Formula  Symmetry  Case  Method  Remark  Result  experiment
tetragonal ScAsS<sub>4</sub>  No. 82  -  PBEsol  -  average volume per atom 23.4 Å³/atom  -
tetragonal AgRu<sub>4</sub>MoNb<sub>2</sub>  No. 123  -3% biaxial strain in the (001) plane, other dimensions held  rSCAN  -  calculated band gap 0.00 eV  -
tetragonal V<sub>4</sub>WTa<sub>5</sub>  No. 123  -  AM05  -  density of states N(E) averaged over approximately E<sub>F</sub> ± 0.2 eV 1.517 states/eV per atom  -
orthorhombic Al<sub>6</sub>CuNiMo<sub>2</sub>  No. 38  -  PET-OMat-S (machine-learned potential)  -  bulk modulus B<sub>0</sub> 130 GPa  -
hexagonal WS<sub>2</sub>  No. 187  +0.75% biaxial strain in the (0001) plane  r2SCAN+D3(BJ)  -  reciprocal of the direction-averaged inverse hole effective mass 0.674 mₑ; E<sub>strain</sub> 1.877 meV atom⁻¹; mean in-plane normal stress in the tension-positive convention 2.228 GPa  WS2 (single-layer 2H, P63/mmc): hole mass 0.45 m_e (monolayer, doped, 85 K, ARPES)
cubic ZnFe<sub>3</sub>  No. 225  -  v2-sregTM  -  magnetization M 1.80 Bohr magnetons per atom  -
RuPd3GeSi3  R3  -  LDA  doubtful: it includes the strain energy of another functional's geometry  E<sub>form</sub> -0.49 eV/atom  -
monoclinic CrPd<sub>2</sub>Te<sub>4</sub>  No. 12  spins 90° spiral  PBEsol  -  highest spin moment of any atom 2.626 μ_B; ΔE relative to the FM-initialised state 17.32 meV per Cr atom  -
CaFeSi2  Cmcm  at 7.5 GPa  PBEsol  -  distance from Fe to its farthest first-shell neighbor 2.302 Å; ΔV/V<sub>0</sub> -6.795 %  -
orthorhombic Al<sub>5</sub>AuMoTi  No. 25  -  PBEsol  -  E<sub>form</sub> -0.37 eV/atom  -
monoclinic C<sub>3</sub>HClO<sub>3</sub>  No. 14  -  r2SCAN+D3(BJ)  -  average volume per atom 13.1 Å³/atom  -
orthorhombic TlRb<sub>2</sub>Br<sub>3</sub>  No. 71  -  r2SCAN  -  calculated band gap 4.15 eV  -